Calculated properties

compound; space group; functional; remark; top optical phonon [cm-1]; experimental value
orthorhombic calcium metatantalate; -; r2SCANh; without LO-TO splitting; 921; -
Y2VO5; C2/c; r2SCAN+U; without LO-TO splitting; 813; -
AlZnSbTe; No. 31; HSE; without LO-TO splitting; 338; -
Cu2BeSnTe4; I-4; r2SCAN+rVV10; without LO-TO splitting; 431; -
double perovskite calcium orthotellurate; -; HSE; without LO-TO splitting; 740; -
Mg3ZnTe4; P-43m; r2SCAN0; without LO-TO splitting; 280; -
SrAu2O4; I41/a; r²SCAN; without LO-TO splitting; 624; -
Pd2BaS4; No. 11; r2SCANh; without LO-TO splitting; 489; -
CdCaF4; No. 123; r2SCAN+rVV10; without LO-TO splitting; 406; -
PbKIO6; No. 149; HSE; without LO-TO splitting; 706; -
PbTlBr3; No. 63; HSEsol; without LO-TO splitting; 144; -
CdI2-type hafnium disulfide; -; HSE06+D3; without LO-TO splitting; 347; highest zone-centre phonon 338 cm⁻¹ (Raman at room temperature)
YAg3Se3; P-31m; HSE; without LO-TO splitting; 184; -
calcite-type magnesium carbonate; -; r²SCAN; without LO-TO splitting; 1458; highest zone-centre phonon 1446 cm⁻¹ (single crystal, Raman)
Ba2AsCl; No. 141; HSEsol; without LO-TO splitting; 144; -
CuMg2V2O8; P21/c; r²SCAN; without LO-TO splitting; 931; -